Simulation summary

formula & space group & case & functional & remark & result & expt. \\
\hline
layered perovskite NiK$_2$F$_4$ & - & - & PBE & - & lattice parameter a 4.065 angstrom; lattice parameter c 13.23 angstrom; mass per unit volume 3.233 g/cm^3; mean distance to the closest neighbouring atom 2.212 angstrom; distance from nickel to the closest atom in its first coordination shell 2.024 angstrom; longest Ni–neighbour distance in the first coordination sphere 2.033 angstrom & a = 4.008, c = 13.064 Å (powder, 298 K, X-ray diffraction) \\
cubic Co$_2$Mo$_3$C & P4$_1$32 & - & PBE & - & largest on-site spin moment 1.140 μ_B & - \\
Sb2S3 & - & sheet & HSE06@PBE & - & theoretical band-gap energy 1.94 eV & - \\
β-MnNi & - & -1.5% uniaxial deformation along [111] & MACE-MPA-0 (machine-learned potential) & - & V/N 12.5 Å³/atom & unstrained MnNi (Pm-3m): volume 13.23 Å³/atom (diffraction) \\
rhombohedral Nb$_2$LiNaO$_6$ & R3 & - & SevenNet-l3i5 (machine-learned potential) & - & V/N 12.0 Å³/atom & - \\
monoclinic Ni$_2$NbZr & Pm & - & r2SCAN & - & mean density of states in a window of roughly ±0.2 eV centred on E$_F$ 0.996 states/eV per atom; avg. Fermi velocity v$_F$ 1.977 10⁵ m/s & - \\
Sn2ZnO3 & C2/m & +3% biaxial strain in the (001) plane & PBEsol & - & V/N 16.9 Å³/atom & - \\
orthorhombic GeSiO$_4$ & Cmmm & +2.25% [001]/[100] shear strain & r2SCAN & without LO-TO splitting & top zone-centre optical mode 907 cm^-1 & - \\
trigonal Co$_9$WTaTi & P3m1 & +1.2% uniaxial deformation along [0001] & PBEsol & - & mean density of states in a window of roughly ±0.4 eV centred on E$_F$ 1.085 states/eV per atom; E(ε) − E(0) 2.284 meV atom⁻¹; uniaxial stress (+ tensile, − compressive) 5.577 GPa & - \\
BaMnAsBi & I4/mmm & - & PBE & - & compression modulus 41 GPa & - \\
hexagonal HfN & P6$_3$mc & - & PET-OMAD-S (machine-learned potential) & - & ΔH$_f$ -1.53 eV per atom & HfN (B1, Fm-3m): formation enthalpy -88.2 kcal/mol (298 K) \\
monoclinic ZnCdS$_2$ & Cm & +3.6% [100]/[010] shear strain & PBE & - & CBM effective mass 0.16 m₀ & - \\
HfTiSi4 & Amm2 & -1% uniaxial strain along [001] & SevenNet-0 (machine-learned potential) & - & E(ε) − E(0) 0.469 meV atom⁻¹; uniaxial stress (+ tensile, − compressive) -0.952 GPa & - \\
tetragonal SnZnCu$_2$Se$_4$ & I$\bar{4}$2m & +0.5% (100) biaxial strain & r2SCAN & - & V/N 23.2 Å³/atom & unstrained SnZnCu2Se4 (I-42m): volume 22.93 Å³/atom (diffraction) \\
Ca$_3$PCl$_3$ perovskite & - & +1.2% [110]/[001] shear strain & HSE06@PBE & - & theoretical minimum direct band gap 2.830 eV & - \\
rhombohedral MgGeN$_2$ & R3m & - & PBE & - & V/N 12.3 Å³/atom & - \\
MoNbS$_4$ & - & sheet, +0.75% in-plane uniaxial strain perpendicular to the shortest lattice vector & PBEsol & - & in-plane strain perpendicular to the loading direction -0.192 % & - \\
Cu2InGaO4 & P2/m & - & LDA & - & V/N 11.9 Å³/atom & - \\
LiMnPO4 & Pnma & -3% uniaxial strain along [001] & PBEsol & not the ground state & V/N 10.5 Å³/atom & unstrained LiMnPO4 (Pnma): volume 10.81 Å³/atom (diffraction) \\
trigonal Te & - & - & LDA & - & min. optical phonon freq. at Γ (imag. as negative) 81.51 cm^-1 & - \\
NbRu2IrO8 & Imm2 & at 10 GPa & SCAN & - & mean density of states in a window of roughly ±0.4 eV centred on E$_F$ 0.438 states/eV per atom & - \\
tetragonal SnRuBa$_2$O$_6$ & P4/mmm & -1% uniaxial deformation along [100] & revTPSS & - & total magnetic moment per atom 0.21 μ_B/atom & - \\
WSiC2 & Pm & - & SevenNet-l3i5 (machine-learned potential) & - & G$_{VRH}$ 54.16 GPa; E$_{VRH}$ 151.8 GPa; Poisson's ratio from the Hill-averaged bulk and shear moduli 0.402; isotropic aggregate V$_P$ 6.262 km/s; polycrystalline shear wave velocity 2.539 km/s; Debye temperature derived from elastic moduli 377.4 K & - \\
orthorhombic TaPb$_2$AlO$_6$ & Amm2 & - & PBE & - & polycrystalline shear wave velocity 2.481 km/s; Debye temperature derived from elastic moduli 355.8 K & - \\
monoclinic InCu$_2$YO$_4$ & C2/m & at the lattice parameters of ScCu$_2$InO$_4$ & PBEsol & - & mean distance to the closest neighbouring atom 1.879 angstrom; mean Y-site bond distance (CN = 6) 2.200 angstrom & - \\
Li2MnSnS4 & I-42m & - & MACE-MPA-0 (machine-learned potential) & - & min. optical phonon freq. at Γ (imag. as negative) 100.4 cm^-1 & - \\
tetragonal LiOH & P4/nmm & -1.5% uniaxial deformation along [100] & GLLB-SC & - & theoretical minimum direct band gap 8.318 eV & - \\
TiCo2Al & P4/mmm & -1.6% uniaxial strain along [001] & LDA & - & min. optical phonon freq. at Γ (imag. as negative) 203.2 cm^-1 & - \\
tetragonal Be$_2$CdGe$_2$ & P4/nmm & - & PBE+D3 & - & mean density of states in a window of roughly ±0.2 eV centred on E$_F$ 0.189 states/eV per atom & - \\
rhombohedral Ni$_4$GeSi$_3$ & R3 & - & LDA & - & mean density of states in a window of roughly ±0.2 eV centred on E$_F$ 0.356 states/eV per atom & - \\
monoclinic Ta$_5$ZrN$_6$ & C2/m & - & PBEsol & - & V/N 10.7 Å³/atom & - \\
monoclinic B$_2$NP & C2/m & - & PBE+D3(BJ) & - & distance from nitrogen to the closest atom in its first coordination shell 1.454 angstrom; longest N–neighbour distance in the first coordination sphere 1.549 angstrom & - \\